Within r2SCAN, hexagonal ZnZr5Sb3 (P63/mcm) is found to have a ρ (I ∥ a) at room temperature of 55 μΩ·cm and a resistivity parallel to c at room temperature of 38 μΩ·cm.

orthorhombic Sc4SbS2 (Cmcm) was studied in PBEsol+SOC, where its ρ (I ∥ a) at room temperature equals 54 μΩ·cm, its 300 K resistivity in the b direction equals 92 μΩ·cm and its resistivity parallel to c at room temperature equals 82 μΩ·cm.

Within r2SCAN, orthorhombic Cu4Zr3Si4 (Immm) is found to have a ρ (I ∥ a) at room temperature of 51 μΩ·cm, a 300 K resistivity in the b direction of 36 μΩ·cm and a resistivity parallel to c at room temperature of 58 μΩ·cm.

CoIn3 (P42/mnm) was studied in r2SCAN, where its ρ (I ∥ a) at room temperature equals 47 μΩ·cm and its resistivity parallel to c at room temperature equals 39 μΩ·cm.

hexagonal Rh6MgP4 (P-6m2) was studied in r2SCAN, where its ρ (I ∥ a) at room temperature equals 100 μΩ·cm and its resistivity parallel to c at room temperature equals 100 μΩ·cm.

tetragonal InTa2Ti2 (I4/mmm) was studied in PBEsol+SOC, where its ρ (I ∥ a) at room temperature equals 21 μΩ·cm and its resistivity parallel to c at room temperature equals 170 μΩ·cm.

BaCr2As2 (I4/mmm) was studied in PBEsol, where its ρ (I ∥ a) at room temperature equals 47 μΩ·cm and its resistivity parallel to c at room temperature equals 440 μΩ·cm. Experiment gives BaCr2As2 (I4/mmm) a resistivity of 136 μΩ cm (ThCr2Si2 type tetragonal, single crystal, in the basal plane, 300 K, electrical transport).

Within r2SCAN, tetradymite-type Hf2PTe2 (R-3m) is found to have a ρ (I ∥ a) at room temperature of 30 μΩ·cm and a resistivity parallel to c at room temperature of 260 μΩ·cm.

Within r2SCAN, L11 PtCu (R-3m) is found to have a ρ (I ∥ a) at room temperature of 2.9 μΩ·cm and a resistivity parallel to c at room temperature of 4.8 μΩ·cm.

AlTa2C MAX phase was studied in PBEsol+SOC, where its ρ (I ∥ a) at room temperature equals 11 μΩ·cm and its resistivity parallel to c at room temperature equals 72 μΩ·cm. Experimentally, it has a resistivity of 23 μΩ cm (273 K) and a resistivity of 25.6 μΩ cm (ceramic).

hexagonal ZnHf5Sb3 (P63/mcm) was studied in PBEsol+SOC, where its ρ (I ∥ a) at room temperature equals 84 μΩ·cm and its resistivity parallel to c at room temperature equals 47 μΩ·cm.

ZrB (R-3m) was studied in r2SCAN, where its ρ (I ∥ a) at room temperature equals 13 μΩ·cm and its resistivity parallel to c at room temperature equals 54 μΩ·cm. Experimentally, ZrB (fcc, Fm-3m) has a resistivity of 30 μΩ cm.

trigonal In3Ni2 (P-3m1) was studied in r2SCAN, where its ρ (I ∥ a) at room temperature equals 6.4 μΩ·cm and its resistivity parallel to c at room temperature equals 9.5 μΩ·cm.

Within PBEsol+SOC, hexagonal Rh3W (P63/mmc) is found to have a ρ (I ∥ a) at room temperature of 22 μΩ·cm and a resistivity parallel to c at room temperature of 18 μΩ·cm.

Within r2SCAN, rhombohedral Al3Zn (R-3m) is found to have a ρ (I ∥ a) at room temperature of 3.7 μΩ·cm and a resistivity parallel to c at room temperature of 3.9 μΩ·cm.

TbNiAl2 (Cmcm) was studied in r2SCAN, where its ρ (I ∥ a) at room temperature equals 14 μΩ·cm, its 300 K resistivity in the b direction equals 28 μΩ·cm and its resistivity parallel to c at room temperature equals 32 μΩ·cm.

Within r2SCAN, tetragonal AlZn2Rh4Zr (P4/mmm) is found to have a ρ (I ∥ a) at room temperature of 9.3 μΩ·cm and a resistivity parallel to c at room temperature of 7.8 μΩ·cm.

Within r2SCAN, tetragonal Zr4YN4 (I4/m) is found to have a ρ (I ∥ a) at room temperature of 38 μΩ·cm and a resistivity parallel to c at room temperature of 25 μΩ·cm.

Within PBEsol+SOC, Sr2IrPt3Al4 (P-4m2) is found to have a ρ (I ∥ a) at room temperature of 24 μΩ·cm and a resistivity parallel to c at room temperature of 41 μΩ·cm.

rhombohedral Zr2Mg (R-3m) was studied in r2SCAN, where its ρ (I ∥ a) at room temperature equals 42 μΩ·cm and its resistivity parallel to c at room temperature equals 230 μΩ·cm.

Within r2SCAN, tetragonal PtBaGe3 (I4mm) is found to have a ρ (I ∥ a) at room temperature of 19 μΩ·cm and a resistivity parallel to c at room temperature of 28 μΩ·cm.

orthorhombic AuEuGe (Imm2) was studied in PBEsol, where its ρ (I ∥ a) at room temperature equals 32 μΩ·cm, its 300 K resistivity in the b direction equals 42 μΩ·cm and its resistivity parallel to c at room temperature equals 49 μΩ·cm.

trigonal Ga3Zn9Mo2 (P-3m1) was studied in r2SCAN, where its ρ (I ∥ a) at room temperature equals 29 μΩ·cm and its resistivity parallel to c at room temperature equals 23 μΩ·cm.

Within r2SCAN, trigonal Cu2SmLiP2 (P-3m1) is found to have a ρ (I ∥ a) at room temperature of 35 μΩ·cm and a resistivity parallel to c at room temperature of 32 μΩ·cm.